We ran LDA on MnB4 (#14) and found that its net spin moment is 0.00 μB per atom. When rutile MnF2 (P42/mnm) is calculated with PBEsol+U (remark: on the crystal relaxed again in that), the εs is 7.4. When Ag5SbS4 (#36) (structure relaxed at the r²SCAN level) is calculated with PBEsol-1/2, the calculated bandgap energy is 1.83 eV. Experimentally, it has a band gap of 1.62 eV (stephanite, powder, diffuse reflectance spectroscopy). We ran revPBE+D3 on zinc-blende CdS (F-43m) and found that its bulk elastic modulus is 59 GPa. Experiment gives CdS (P63mc) a bulk modulus of 62 GPa. When CoP2 (P21/c) (on the r2SCAN structure) is calculated with CAM-B3LYP, the calculated bandgap energy is 3.06 eV. When CoP2 (P21/c) is measured, the band gap is 0.34 eV (powder, temperature dependence of resistivity). When BaCuSeF (P4/nmm) is calculated with rVV10, the atomic volume is 21.0 Å³/atom. When RbOs2O6 β-pyrochlore is calculated with optB86b-vdW, the lattice constant a is 10.151 Å. Experiment gives it a = 10.108 Å (2 K, diffraction). We ran BLYP on Pd2ZrIn (#225) and found that its lattice constant a is 6.739 Å. When Pd2ZrIn (Fm-3m) is measured, a = 6.553 Å (polycrystal, powder X-ray diffraction). When C15 NbCr2 (Fd-3m) is calculated with HSE06+D3, the atomic volume is 13.0 Å³/atom. Experimentally, it has a volume of 14.13 Å³/atom (diffraction). When pyrite-type PtSb2 (Pa-3) is calculated with r²SCAN, the bulk elastic modulus is 117 GPa. When α-Bi2Mo3O12 is calculated with PBE+D3 (remark: D3 may have made this false; it relaxed far from the starting structure; of the electrons alone, at long wavelengths), the refr. index is 2.30 and the birefringence is 0.124. When fergusonite SmNbO4 is calculated with HSE06+D3, the formation energy per atom is -3.29 eV atom⁻¹. When rock-salt MgS (#225) is calculated with optB88-vdW (remark: without LO-TO splitting), the highest phonon wavenumber at q = 0 (without LO–TO splitting) is 228 1/cm. As measured, MgS (Fm-3m) has a highest zone-centre phonon of 240 cm⁻¹ (infrared spectroscopy). We ran revTPSS on A15 Nb3Ir and found that its net spin moment is 0.00 μB per atom. When zinc-blende GaAs (F-43m) is calculated with r2SCAN0, the calculated bandgap energy is 2.32 eV. Experimentally, it has a band gap of 1.43 eV (bulk). We ran revPBE on TmFeO3 (Pnma) (remark: of the electrons alone, at long wavelengths) and found that its refr. index is 3.25 and its birefringence is 0.192.